| Compound | Space group | System | Theory | Remark | Result | experiment |
|---|---|---|---|---|---|---|
| V5Ge | Cmmm, orthorhombic | at p = 5 GPa | PBEsol | - | lowest zone-center optical phonon frequency (negative if imaginary) 128.6 cm⁻¹ | - |
| FeGeF6 | R-3 | - | PET-OMat-S (machine-learned potential) | - | lowest zone-center optical phonon frequency (negative if imaginary) 93.05 cm⁻¹ | - |
| CsCl-type RuSi | Pm-3m, cubic | -2.4% axial strain in the [111] direction | HSE06 | - | lowest zone-center optical phonon frequency (negative if imaginary) 203.7 cm⁻¹ | - |
| V2TiSiC4 | P3m1, trigonal | uniaxially strained by +2.25% along [0001], zero transverse strain | PBEsol | - | lowest zone-center optical phonon frequency (negative if imaginary) 92.50 cm⁻¹ | - |
| YCo2Sn | I4/mmm, tetragonal | at the lattice parameters of YRh2Sn | MACE-MPA-0 (machine-learned potential) | doubtful: it relaxed to a cell whose proportions differ from the given one's by over 8% | lowest zone-center optical phonon frequency (negative if imaginary) 109.5 cm⁻¹ | - |
| SrScAg5 | I-4m2 | - | HSE06 | - | lowest zone-center optical phonon frequency (negative if imaginary) 50.56 cm⁻¹ | - |
| BaCu3O4 | Cmmm, orthorhombic | - | CHGNet 0.3.0 (machine-learned potential) | - | lowest zone-center optical phonon frequency (negative if imaginary) 47.32 cm⁻¹ | - |
| Li2O | Fm-3m, cubic | - | r2SCAN | - | lowest zone-center optical phonon frequency (negative if imaginary) 459.3 cm⁻¹; mean electronic dielectric constant ε∞ 2.736; long-wavelength refractive index n∞ averaged over polarisation directions 1.654; Δn (ne − no) 0.000 | electronic permittivity 2.68 (infrared reflectivity), refractive index 1.644 (at 589.3 nm, 293 K) |
| RbTlBa2Br6 | R3, rhombohedral | - | r2SCAN | - | lowest zone-center optical phonon frequency (negative if imaginary) 33.01 cm⁻¹; mean electronic dielectric constant ε∞ 2.806; long-wavelength refractive index n∞ averaged over polarisation directions 1.675; Δn (ne − no) -0.022 | - |
| MgScAlS4 | Imma | - | PET-OMAD-S (machine-learned potential) | - | lowest zone-center optical phonon frequency (negative if imaginary) 108.4 cm⁻¹; average κL at 300 K 9.539 W m-1 K-1; κl,avg (300 K, no isotope scattering) 9.600 W m-1 K-1 | - |
| MgCd3STe3 | Amm2 | - | PET-OMat-S (machine-learned potential) | - | lowest zone-center optical phonon frequency (negative if imaginary) 28.21 cm⁻¹ | - |
| Rb2CdF2I2 | I4/mmm, tetragonal | - | SOGGA | - | lowest zone-center optical phonon frequency (negative if imaginary) 35.36 cm⁻¹; mean electronic dielectric constant ε∞ 3.437; long-wavelength refractive index n∞ averaged over polarisation directions 1.854; Δn (ne − no) 0.151 | - |
| wolframite-type MgMoO4 | - | at p = 6 GPa | r2SCAN | - | lowest zone-center optical phonon frequency (negative if imaginary) 125.5 cm⁻¹; mean electronic dielectric constant ε∞ 4.562; long-wavelength refractive index n∞ averaged over polarisation directions 2.136 | MgMoO4 (C2/m) at ambient pressure: refractive index 1.83 (powder, at 589 nm, middle principal value, grain immersion in white light) |
| Na4SrAs2 | R-3m | - | MACE-MPA-0 (machine-learned potential) | - | lowest zone-center optical phonon frequency (negative if imaginary) 75.06 cm⁻¹ | - |
| PbNb2GaSb2 | P-4m2, tetragonal | at the lattice parameters of GeNb2GaSb2 | r2SCAN | - | lowest zone-center optical phonon frequency (negative if imaginary) 88.37 cm⁻¹ | - |
| GeSn4C | Cm, monoclinic | at p = 3 GPa | HSE06 | - | lowest zone-center optical phonon frequency (negative if imaginary) 29.76 cm⁻¹ | - |
| ordered SnS0.4Te0.6 | Cm, monoclinic | - | PET-OMat-S (machine-learned potential) | - | lowest zone-center optical phonon frequency (negative if imaginary) 34.20 cm⁻¹ | - |
| Au2Ag3 | R-3m, rhombohedral | - | EAM (force field) | - | lowest zone-center optical phonon frequency (negative if imaginary) 32.22 cm⁻¹ | - |
| NiPdAg4 | Pmmm, orthorhombic | at the lattice parameters of PtPdAg4 | SevenNet-0 (machine-learned potential) | - | lowest zone-center optical phonon frequency (negative if imaginary) 26.16 cm⁻¹ | - |
| Nb3MoRu2 | Cmmm, orthorhombic | - | r2SCAN | - | lowest zone-center optical phonon frequency (negative if imaginary) 118.0 cm⁻¹ | - |
| Zr2VRh | P4/mmm, tetragonal | - | optPBE-vdW | - | lowest zone-center optical phonon frequency (negative if imaginary) 114.6 cm⁻¹ | - |
| Ba2Te2SeS | P1, triclinic | +1.2% isotropic strain within the (001) plane | PET-OMat-S (machine-learned potential) | - | lowest zone-center optical phonon frequency (negative if imaginary) 27.07 cm⁻¹ | - |
| TiGe | P4/mmm, tetragonal | - | LDA | - | lowest zone-center optical phonon frequency (negative if imaginary) 154.8 cm⁻¹ | - |
| Hf2Ge | I4/mcm, tetragonal | -2% isotropic strain within the (001) plane | HSE06 | - | lowest zone-center optical phonon frequency (negative if imaginary) 90.48 cm⁻¹ | - |
| NbPt3 | Pm-3m, cubic | +1% isotropic strain within the (001) plane | HSE06 | - | lowest zone-center optical phonon frequency (negative if imaginary) 95.84 cm⁻¹ | - |
| tetragonal SrCuO2 | - | -1.6% isotropic strain within the (001) plane | optPBE-vdW | - | lowest zone-center optical phonon frequency (negative if imaginary) 144.1 cm⁻¹ | - |
| BeLi2SnS4 | I-4, tetragonal | - | r2SCAN | - | lowest zone-center optical phonon frequency (negative if imaginary) 127.1 cm⁻¹; mean electronic dielectric constant ε∞ 4.722; long-wavelength refractive index n∞ averaged over polarisation directions 2.173; Δn (ne − no) 0.079 | - |
| Cu3PS4 | P-43m, cubic | at the lattice parameters of Cu3PSe4 | r2SCAN | - | lowest zone-center optical phonon frequency (negative if imaginary) 48.23 cm⁻¹ | - |
| AcLuS3 | Cmcm | on the lattice of AcLuSe3 | PBEsol | - | lowest zone-center optical phonon frequency (negative if imaginary) 44.47 cm⁻¹ | - |
| Ba2N2F | C2/c, monoclinic | - | PET-MAD-S 1.6 (machine-learned potential) | - | lowest zone-center optical phonon frequency (negative if imaginary) 65.49 cm⁻¹ | - |
| NbPtSi2 | P4/nmm | on the lattice of NbNiSi2 | r2SCAN | - | lowest zone-center optical phonon frequency (negative if imaginary) 47.24 cm⁻¹ | - |
| Zn6TiO8 | Fm-3m, cubic | -1.5% axial strain in the [111] direction | PBEsol | - | lowest zone-center optical phonon frequency (negative if imaginary) 58.46 cm⁻¹; mean electronic dielectric constant ε∞ 5.337; long-wavelength refractive index n∞ averaged over polarisation directions 2.310; Δn (ne − no) -0.018 | - |